DFT results

a Pourbaix diagram (r²SCAN, with tabulated energies of ions and oxides) predicts that Zr₆SiSb₂ (#189) (pH: 7) has an aqueous decomposition free energy ΔG_pbx at 0 V and pH 7 of 3.58 eV/atom, a proportion of atoms other than O and H forming aqueous or gaseous species at 0 V and pH 7 of 0.0 % and a volume ratio of oxygen-containing solid products to the parent phase at pH 7 and 0 V of 1.2. a Pourbaix diagram (r²SCAN, with tabulated energies of ions and oxides) gives UAsS (#129) (pH: 7) an aqueous decomposition free energy ΔG_pbx at 0 V and pH 7 of 0.72 eV/atom, a proportion of atoms other than O and H forming aqueous or gaseous species at 0 V and pH 7 of 33 % and a volume ratio of oxygen-containing solid products to the parent phase at pH 7 and 0 V of 0.6.